Al2ZrZn3Ir6 in Immm, (100)-plane biaxial strain: +1.5%; r²SCAN; near-Fermi-level density of states (DOS, window half-width ≈ 0.4 eV) 0.224 states/eV per atom; E_strain 7.938 meV per atom; mean in-plane stress (negative in compression) 5.739 GPa
Sc3SbSe2 in Immm, pressure: 0.5 GPa; HSE06; average volume per atom 21.7 Å^3/atom
chalcopyrite cadmium germanium arsenide, shear strain of +2.4% between the [001] and [110] directions; r²SCAN (remark: without LO-TO splitting); highest phonon wavenumber at q = 0 (without LO–TO splitting) 265 cm-1 [measured: unstrained CdGeAs2 (I-42d): highest zone-centre phonon 273.7 cm⁻¹ (room-temperature micro-Raman)]
AlNiY in P-62m; LDA (remark: doubtful: it includes the strain energy of another functional's geometry); E_f -0.59 eV per atom
NaBVO4 in I-4; HISS; calculated Eg 4.06 eV
Cr3Ta4 in P6/mmm, uniaxial [0001] strain of +2.4%; r²SCAN; near-Fermi-level density of states (DOS, window half-width ≈ 0.2 eV) 0.720 states/eV per atom; E_strain 8.837 meV per atom; uniaxial tensile stress (negative in compression) 7.564 GPa
Co2LaSiAs in I4mm; LDA (remark: doubtful: it includes the strain energy of another functional's geometry); E_f -0.81 eV per atom
Ni3Fe6Si2Ge in Imm2; PET-OMat-S (machine-learned potential); average volume per atom 11.4 Å^3/atom
NiPtCo2Fe2 in P4/mmm; EAM (force field); C44 120.2 GPa; Poisson's ratio (Voigt–Reuss–Hill average) 0.347
Hf2CCd in R3m; PBEsol; bulk modulus B0 125 GPa
AlGaS3 in Cc; r²SCAN; E_f -1.05 eV per atom
PtCo2FeN in P4/mmm; HSE06; average volume per atom 11.5 Å^3/atom
AgCsC2 in P4_2/mmc; r2SCAN+D3(BJ); εs 5.8
PtSrSi2 in R-3m; PET-OMat-S (machine-learned potential); C44 39.97 GPa; Poisson's ratio (Voigt–Reuss–Hill average) 0.363; vL (polycrystal) 4.022 km s⁻¹; shear sound speed (polycrystalline) 1.866 km s⁻¹; θD from the mean sound velocity 227.3 K
AlY3Sb4 in R3m; SevenNet-0 (machine-learned potential); arithmetic mean of the Voigt and Reuss shear moduli 6.11 GPa; E_Hill 17.40 GPa; C11 44.81 GPa; C12 28.92 GPa; C13 34.62 GPa; C33 65.71 GPa
SrNbP2O8 in C2/m; HSE06 (remark: without LO-TO splitting); highest phonon wavenumber at q = 0 (without LO–TO splitting) 1220 cm-1
CoY in Cmcm, keeping the YGe lattice; PBEsol; magnetic moment 0.21 μB/atom [measured: CoY (amorphous): saturation moment per atom 0.3 μB (film, 4.2 K)]
Sr2MgBN3 in P4/mmm; vdW-DF3-opt2; average volume per atom 15.7 Å^3/atom
Y3AsS2 in P-3m1, on the lattice of Sc3AsS2; HSE06; calculated Eg 0.00 eV
hcp elemental silver in P6_3/mmc; rMS-RPBEl; near-Fermi-level density of states (DOS, window half-width ≈ 0.4 eV) 0.276 states/eV per atom
Mg6AuAg in I4/mmm; PET-OMat-S (machine-learned potential); arithmetic mean of the Voigt and Reuss shear moduli 20.07 GPa; E_Hill 52.56 GPa; C11 100.1 GPa; C12 13.35 GPa; C13 43.51 GPa; C33 42.64 GPa
ordered HgSe0.5Te0.5 in I-42d, keeping the Cd2SeTe lattice; PET-OMat-S (machine-learned potential) (remark: without LO-TO splitting); highest phonon wavenumber at q = 0 (without LO–TO splitting) 157 cm-1
Li2K2SeTe in P4mm; r²SCAN (remark: without LO-TO splitting); highest phonon wavenumber at q = 0 (without LO–TO splitting) 350 cm-1
Mg3InN3 in P4/mmm; r²SCAN; lowest optical-branch frequency at the BZ center (negative for an imaginary mode) 101.1 cm-1